Computed values

an optimally tuned hybrid with spin-orbit coupling gives alpha-Hg2MoO4 (C2/c) a calculated VBM–CBM gap of 3.0 eV.
DFT (r2SCAN) gives Li₂MgSiS₄ (#62) a calculated VBM–CBM gap of 2.9 eV.
DD-r2SCANH with spin-orbit coupling gives LiMgZn₃P₃ (#8) a calculated VBM–CBM gap of 2.0 eV.
r2SCAN+rVV10 predicts that MgGeSb2 (P-4m2) has a calculated VBM–CBM gap of 0.0 eV.
Measurements on Sn2Nb2O7 (Fd-3m) find a band gap of 2.22 eV (pyrochlore, cubic, powder, UV-vis diffuse reflectance). hybrid DFT (HSE06) predicts that Sn₂Nb₂O₇ pyrochlore has a calculated VBM–CBM gap of 1.6 eV.
Measurements on MgGeN2 (Pna21) find a band gap of 4.28 eV (film, optical transmittance). hybrid DFT (HSE06) predicts that orthorhombic magnesium germanium nitride (#33) has a calculated VBM–CBM gap of 4.1 eV.
hybrid DFT (HSE06) predicts that Na2ZnSn5 (I-42d) has a calculated VBM–CBM gap of 0.3 eV.
hybrid DFT (HSE06) predicts that CsK₄Bi₂ (#166) has a calculated VBM–CBM gap of 0.2 eV.
r2SCAN+rVV10 gives LiTl₂YF₆ (#225) a calculated VBM–CBM gap of 4.7 eV.
DFT (r2SCAN) predicts that Ho2CrO6 (P21/m) (remark: 4f levels left out) has a calculated VBM–CBM gap of 2.1 eV.
DFT (r2SCAN) predicts that ScTiB₂C (#160) has a calculated VBM–CBM gap of 0.0 eV.
r2SCAN+rVV10 predicts that Li₂PtTe (#194) has a calculated VBM–CBM gap of 0.0 eV.